First-principles data

Formula; Space group; Case; measured; Theory; Spin contribution to the V magnetic moment [Bohr magnetons]
V4O7; P-1; on the r2SCAN+U structure; -; PBEsol with its own U and V; 1.49
tetragonal Ge3V5; I4/mcm, tetragonal; -; -; RPBE; 0.00
D022 vanadium trialuminide; I4/mmm, tetragonal; -; -; vdW-DF3-opt2; 0.00
cubic GaS8V4; -; -; GaS8V4 (rhombohedral lacunar spinel, R3m): ordered moment 0.22 μB (for V, 1.5 K, powder neutron diffraction); r²SCAN; 1.16
body-centered cubic vanadium metal; -; -; -; revPBE+D3; 0.00
monoclinic I5LaO16V; P21/c, monoclinic; -; -; HSE; 0.71
Magnéli phase O9V5; -; -; -; optB86b-vdW; 1.21
orthorhombic O18Se5Sr2V3; Pnma, orthorhombic; -; -; revPBE+D3; 0.66
cubic Laves phase V2Zr; -; -; -; optB88-vdW; 0.00
rhombohedral vanadium trichloride; R-3, rhombohedral; -; -; vdW-DF2; 1.72
NaV2O4; C2/c; -; -; revTPSS; 1.02
A15 SnV3; -; -; -; rev-vdW-DF2; 0.00
L21 Ru2SiV; -; -; -; DFT-LDA; 0.60
A15 trivanadium silicide; Pm-3n, cubic; -; -; BEEF-vdW; 0.00
1T-VSe2; P-3m1; -; -; BEEF-vdW; 1.09